With r2SCAN, we obtain for Ag2 Cd1 Ge1 Se1 Te3 [Cm, #8] (ε_[100] = -1%, uniaxial) (remark: without LO-TO splitting) a top zone-centre optical mode of 241 cm⁻¹.
Calculations on B1 C2 In2 [I4/mmm, #139] with HSE06 (remark: without LO-TO splitting) yield a top zone-centre optical mode of 1504 cm⁻¹.
Calculations on ordered AlP0.4As0.2Sb0.4 [I-4m2, #119] with PET-MAD-S 1.6 (machine-learned potential) (remark: without LO-TO splitting) yield a top zone-centre optical mode of 429 cm⁻¹.
With PET-OMat-S+D3(BJ) (machine-learned potential), we obtain for Hg3S2Te [P3m1] (remark: without LO-TO splitting) a top zone-centre optical mode of 268 cm⁻¹.
Calculations on F2 Mn2 O1 Sr2 Te2 [I4/mmm, #139] with r2SCAN (remark: without LO-TO splitting) yield a top zone-centre optical mode of 350 cm⁻¹.
With r2SCAN, we obtain for SrVO2 [R-3m] (on the lattice of CaVO2) (remark: without LO-TO splitting) a top zone-centre optical mode of 507 cm⁻¹.
With HSE06, we obtain for Au1 Ba2 [P-3m1, #164] ([11-20]–[0001] shear strain: +1.5%) (remark: without LO-TO splitting) a top zone-centre optical mode of 82 cm⁻¹.
With PET-OMAD-S (machine-learned potential), we obtain for Mg4LaY [F-43m] (remark: without LO-TO splitting) a top zone-centre optical mode of 299 cm⁻¹.
With PET-MAD-S 1.6 (machine-learned potential), we obtain for Ca1 Pd1 Pt1 Sc2 [Cmcm, #63] (remark: without LO-TO splitting) a top zone-centre optical mode of 290 cm⁻¹.
Calculations on Al4 Cu1 Ga2 La1 [P4/mmm, #123] with PET-MAD-S 1.6 (machine-learned potential) (remark: without LO-TO splitting) yield a top zone-centre optical mode of 345 cm⁻¹.
With r2SCAN, we obtain for In2GaAlAs3P [Cm] (+2% biaxial strain in the (001) plane) (remark: without LO-TO splitting) a top zone-centre optical mode of 341 cm⁻¹.
Calculations on NbMo7 [P4/mmm] with PET-OMat-S (machine-learned potential) (remark: without LO-TO splitting) yield a top zone-centre optical mode of 257 cm⁻¹.
With SevenNet-0 (machine-learned potential), we obtain for Eu2Cu2SiGe [P-6m2] (remark: without LO-TO splitting) a top zone-centre optical mode of 266 cm⁻¹.
Calculations on As1 Ca1 Li1 [I4/mmm, #139] with PET-OMAD-S (machine-learned potential) (remark: without LO-TO splitting) yield a top zone-centre optical mode of 365 cm⁻¹.
With PET-OMat-S (machine-learned potential), we obtain for rubidium cyanamide [C2/m, #12] (remark: without LO-TO splitting) a top zone-centre optical mode of 1993 cm⁻¹.
Calculations on Ca3Al4Cd2 [P-62m] with MACE-MPA-0 (machine-learned potential) (remark: without LO-TO splitting) yield a top zone-centre optical mode of 242 cm⁻¹.
With EAM (force field), we obtain for Pd2 Pt3 [P-3m1, #164] (remark: without LO-TO splitting) a top zone-centre optical mode of 187 cm⁻¹.
With PBEsol, we obtain for Al2 In2 N1 Sb3 [P3m1, #156] (remark: without LO-TO splitting) a top zone-centre optical mode of 505 cm⁻¹.
Calculations on YIn4N5 [I-4m2] with PET-MAD-S 1.6 (machine-learned potential) (remark: without LO-TO splitting) yield a top zone-centre optical mode of 602 cm⁻¹.
Calculations on B2 La1 O1 Rh2 [I4/mmm, #139] ([110]–[001] shear strain: +4.5%) with PET-MAD-S 1.6 (machine-learned potential) (remark: without LO-TO splitting) yield a top zone-centre optical mode of 665 cm⁻¹.
With PET-MAD-S 1.6 (machine-learned potential), we obtain for Ag2 Ca1 S2 [P-3m1, #164] (remark: without LO-TO splitting) a top zone-centre optical mode of 246 cm⁻¹.
With PBEsol, we obtain for Hf3 P4 [I-43d, #220] (remark: without LO-TO splitting) a top zone-centre optical mode of 343 cm⁻¹.
With PBEsol, we obtain for Pb2CdS3 [Immm] (+4.5% biaxial strain in the (001) plane) (remark: without LO-TO splitting) a top zone-centre optical mode of 226 cm⁻¹.
With HSE06+D3, we obtain for trigonal elemental selenium [P3121, #152] ((10-10) biaxial strain, ε = -1.5%) (remark: without LO-TO splitting) a top zone-centre optical mode of 267 cm⁻¹. In the lab, unstrained Se (trigonal, P3121) shows a highest zone-centre phonon of 237 cm⁻¹ (A1 Raman).
Calculations on Pb4SnS3Se2 [Imm2] with r2SCAN (remark: without LO-TO splitting) yield a top zone-centre optical mode of 223 cm⁻¹.
Calculations on ordered Cd0.5Zn0.5S0.5Se0.5 [P3m1, #156] ((0001) biaxial strain, ε = -1.6%) with HSE06 (remark: without LO-TO splitting) yield a top zone-centre optical mode of 334 cm⁻¹.
With PET-MAD-S 1.6 (machine-learned potential), we obtain for Ta3Pt4Cu [Pmmm] (remark: without LO-TO splitting) a top zone-centre optical mode of 190 cm⁻¹.
With PBEsol, we obtain for H6 Pd1 Sr1 [R-3m, #166] (ε_[0001] = -2.25%, uniaxial) (remark: without LO-TO splitting) a top zone-centre optical mode of 1972 cm⁻¹.
With HSE06, we obtain for Hf1 Pd5 [Cmmm, #65] (constrained to the TiPd5 lattice) (remark: without LO-TO splitting) a top zone-centre optical mode of 225 cm⁻¹.
With r2SCAN+rVV10, we obtain for molybdenum(IV) telluride [P-6m2, #187] (remark: without LO-TO splitting) a top zone-centre optical mode of 292 cm⁻¹. Experiment gives MoTe2 (P63/mmc) a highest zone-centre phonon of 290 cm⁻¹ (micro-Raman).
Calculations on Mg1 S4 W1 [P2/c, #13] with r2SCAN (remark: without LO-TO splitting) yield a top zone-centre optical mode of 456 cm⁻¹.
With r2SCAN, we obtain for F3 K1 Li2 [I4/mmm, #139] (constrained to the RbLi2F3 lattice) (remark: without LO-TO splitting) a top zone-centre optical mode of 479 cm⁻¹.